Calculated properties

Formula; Symmetry; System; Theory; Remark; Result; measured
Al2W3; C2/m, #12; -; DFT (PBEsol); -; N(E) within ~0.2 eV of EF 0.397 states/eV per atom; -
cubic SrRuO3; -; -; LAK; -; "N(E) within ~0.2 eV of EF 0.246 states/eV per atom; spin polarization near the Fermi level -55.66 %; maximum local spin moment 1.712 Bohr magnetons"; SrRuO3 (Pnma): ordered moment = 1.4 μB (for Ru, neutron powder diffraction)
CdMn4S5; R-3m; +1.5% biaxial strain in the (0001) plane, other dimensions held; PW91; -; "N(E) within ~0.2 eV of EF 0.452 states/eV per atom; spin polarization near the Fermi level -4.13 %; maximum local spin moment 4.316 Bohr magnetons"; -
Hf2TiN3; Immm, #71; (001) plane strained biaxially by -0.8%; DFT (PBE); -; "N(E) within ~0.2 eV of EF 0.383 states/eV per atom; strain energy Es 2.466 meV/atom; mean in-plane stress (negative in compression) -4.319 GPa"; -
FePt; Imm2; +3.6% shear strain between [100] and [010]; DFT (PBEsol); -; "N(E) within ~0.2 eV of EF 0.818 states/eV per atom; spin polarization near the Fermi level -36.08 %; maximum local spin moment 2.973 Bohr magnetons; strain energy Es 8.186 meV/atom; shear stress 5.340 GPa"; unstrained FePt (CuAuI type, P4/mmm): ordered moment = 2.8 μB (for Fe, 300 K, atomically ordered)
rhombohedral Cr2Se3; -; -; r2SCAN meta-GGA; doubtful; "N(E) within ~0.2 eV of EF 0.068 states/eV per atom; spin polarization near the Fermi level 95.11 %"; -
alpha-NbPd3; -; (100) plane strained biaxially by -1.2%; DFT (PBE); -; "N(E) within ~0.2 eV of EF 0.481 states/eV per atom; avg. Fermi velocity vF 4.497 10⁵ m/s; strain energy Es 3.363 meV/atom; mean in-plane stress (negative in compression) -3.046 GPa"; -
Li3AuBr4; I4/mmm; -; DFT (PBEsol); -; N(E) within ~0.2 eV of EF 0.089 states/eV per atom; -
GaB3As2Sb2; P3m1, #156; 4 GPa; DFT (PBEsol); -; N(E) within ~0.2 eV of EF 0.076 states/eV per atom; -
WMo; R3, #146; (10-10) plane strained biaxially by -2.4%; DFT (PBEsol); -; "N(E) within ~0.2 eV of EF 0.527 states/eV per atom; strain energy Es 25.73 meV/atom; mean in-plane stress (negative in compression) -10.74 GPa"; -
Pr2PdO4; I4/mmm; -; DFT (PBEsol); doubtful: the cells may be in different spin or electronic states, so their differences needn't come from the stated change; N(E) within ~0.2 eV of EF 3.817 states/eV per atom; -
Fe3Co3Pt2; Pmmm; -; DFT-LDA; -; "N(E) within ~0.2 eV of EF 1.230 states/eV per atom; spin polarization near the Fermi level -25.74 %; maximum local spin moment 2.531 Bohr magnetons"; -
TaNbCN; P3m1, #156; +2.4% strain along the [0001] axis, no transverse cell relaxation; RPBE; -; "N(E) within ~0.2 eV of EF 0.546 states/eV per atom; avg. Fermi velocity vF 3.608 10⁵ m/s"; -
TiCu; R-3m, #166; -; revTPSS; -; "N(E) within ~0.2 eV of EF 1.078 states/eV per atom; avg. Fermi velocity vF 3.496 10⁵ m/s"; -
PbSi; I-4m2, #119; -; r2SCAN meta-GGA; -; "N(E) within ~0.2 eV of EF 0.452 states/eV per atom; avg. Fermi velocity vF 12.09 10⁵ m/s"; -
TaW; P4/nmm, #129; -; DFT (PBE); -; "N(E) within ~0.2 eV of EF 0.640 states/eV per atom; avg. Fermi velocity vF 6.763 10⁵ m/s; ħω_p (directional average) 7.381 eV; basal-plane Drude plasma energy ħω_p 7.516 eV; Drude plasma energy ħω_p along the c axis 7.104 eV; bulk resistivity × MFP, directional mean 7.218 10⁻¹⁶ Ω m²"; -